Within r²SCAN, BaSrScTaO6 (space group I-4) is found to have a V/N of 13.6 Å3/atom.
Within r2SCAN+rVV10, Ta2Ru4ZnSi (space group #123) is found to have a V/N of 14.1 Å3/atom.
Within r²SCAN, NaAuO2 (space group #63) is found to have a V/N of 14.6 Å3/atom.
BaPbHf2S6 (space group #31) was studied in HSEsol, where its V/N equals 23.2 Å3/atom.
CaPd2In (space group Fm-3m) was studied in r²SCAN, where its V/N equals 19.0 Å3/atom.
LaThSbTe (space group #160) was studied in r2SCAN+rVV10, where its V/N equals 33.0 Å3/atom.
Within HSE, TlCu2SbS4 (space group #21) is found to have a V/N of 22.1 Å3/atom.
Within r2SCAN+rVV10, GaClF2 (space group #74) (spin polarisation off) is found to have a V/N of 14.3 Å3/atom.
SF4 (space group #43) was studied in rev-vdW-DF2, where its V/N equals 16.0 Å3/atom.
BaLaMgTaO6 (space group #12) was studied in r²SCAN, where its V/N equals 13.1 Å3/atom.
CaIr4Sn2Sb9As (space group #1) was studied in r2SCAN+rVV10, where its V/N equals 23.4 Å3/atom.
Within r2SCAN+U, GeWO4 (space group #65) is found to have a V/N of 10.4 Å3/atom.
Within r²SCAN, Dy6TeO12 (space group R-3) is found to have a V/N of 13.5 Å3/atom.
Within r²SCAN, V5P9 (space group #8) is found to have a V/N of 13.5 Å3/atom.
Within r2SCAN+U, SrMn2O3 (space group #36) is found to have a V/N of 15.3 Å3/atom.
HfTa4Fe6Sb5 (space group #82) was studied in r²SCAN, where its V/N equals 16.7 Å3/atom.
Within r²SCAN, NaZnSnSb (space group P212121) is found to have a V/N of 26.5 Å3/atom.
Tl2VO3 (space group Pnma) was studied in r2SCAN+U, where its V/N equals 19.4 Å3/atom.
Within r2SCAN+rVV10, Cs4RbInPb8 (space group #166) is found to have a V/N of 42.2 Å3/atom.
Within r²SCAN, CaHf3B8 (space group #191) is found to have a V/N of 10.3 Å3/atom.
BiCuVO5 (space group #19) was studied in r²SCAN, where its V/N equals 13.5 Å3/atom.
CaGd2ThAs4 (space group #166) was studied in r2SCAN+rVV10, where its V/N equals 26.3 Å3/atom.
cubic Cu3As was studied in r²SCAN, where its V/N equals 13.7 Å3/atom. In experiments on it, the volume is 13.91 Å³/atom (diffraction).
Within r²SCAN, Cd2GaF7 (space group #14) is found to have a V/N of 11.8 Å3/atom.